Computed values

rSCAN predicts that R8 Ge has a N(E) within ~0.2 eV of EF of 0.089 states/eV per atom. Experimentally, unstrained BaAl4 (tetragonal, I4/mmm) has a = 4.539, c = 11.17 Å. Experimentally, unstrained BaAl4 (I4/mmm) has a density of 3.54 g/cm³ (X-ray density). DFT-r2SCAN gives tetragonal BaAl4 (#139) (-1.5% uniaxial strain along [001]) a cell parameter a of 4.579 Å, a c lattice constant of 11.16 Å, a ρ of 3.480 g/cm^3, an average nearest-neighbor distance of 2.854 Å, a d_min(Ba–first shell) of 3.503 Å and a first-shell Ba bond distance (max.) of 3.610 Å. PBE+D3(BJ) gives quartz (SiO2) (#154) (+1.5% biaxial strain in the (11-20) plane) (remark: doubtful) a reciprocal of the direction-averaged inverse hole effective mass of 3.268 mₑ. WC predicts that monoclinic HfTaNbN3 (#11) (-0.8% uniaxial strain along [100]) has a N(E) within ~0.4 eV of EF of 0.298 states/eV per atom. DFT (LDA) gives orthorhombic VWO5 (#38) an atomic volume of 12.1 Å3/atom. DFT-PBEsol predicts that hexagonal RhCo (#187) (+1% biaxial strain in the (0001) plane) has a N(E) within ~0.2 eV of EF of 1.189 states/eV per atom, a mean carrier speed at the Fermi energy of 3.396 10⁵ m/s, a spin polarisation of the electronic states near the Fermi level of -5.37 %, a highest spin moment of any atom of 1.933 Bohr magnetons, a strain energy of 3.858 meV per atom and a mean in-plane normal stress in the tension-positive convention of 4.988 GPa. LAK predicts that β-LiAlH4 (+1% uniaxial strain along [001]) has a computed band gap of 4.93 eV. GFN1-xTB (tight binding) predicts that hexagonal W2SSe3 (#187) (P-6m2 order with 20% unlike pairs) has an E − E(P3m1 ordering) of 2.333 meV per atom. As measured, Si3N4 (P63/m) has a formation enthalpy of -828 kJ/mol (powder, 298.15 K, fluorine combustion calorimetry). PBEsol+D3 predicts that β-Si3N4 has an enthalpy of formation of -1.42 eV/atom. HSE06@PBE gives monoclinic GeSi2N4 (#9) (-2% uniaxial strain along [001]) a computed smallest direct gap of 5.072 eV. PBE+U predicts that orthorhombic TiSnSi2O8 (#71) (remark: doubtful) has an effective mass of electrons of 2.06 mₑ. DFT-PBEsol gives Pb3CdSSe3 (R3m) (-2% biaxial strain in the (0001) plane) a cell parameter a of 4.118 Å, a c lattice constant of 41.91 Å, a ρ of 8.117 g/cm^3, an average nearest-neighbor distance of 2.913 Å, a d_min(Cd–first shell) of 2.827 Å and a first-shell Cd bond distance (max.) of 2.828 Å.